Calculations on stannic sulfide (SnS2) [I-42d] with PBE+D3(BJ) yield a V/N of 26.5 A^3/atom.

With DFT-PBEsol, we obtain for indium gallium arsenide (InGaAs2) [P3m1] ((11-20)-plane biaxial strain: +0.75%) a V/N of 25.7 A^3/atom.

With DFT-PBEsol, we obtain for gadolinium sesquioxide (Gd2O3) [P6/mmm] a V/N of 19.1 A^3/atom. Experiment gives Gd2O3 (Ia-3) a volume of 15.70 Å³/atom (diffraction).

Calculations on cubic hafnium(IV) oxide (under 9 GPa pressure) with DFT-PBE yield a V/N of 10.6 A^3/atom. In experiments on HfO2 (Fm-3m) at ambient pressure, the volume is 11.15 Å³/atom (diffraction).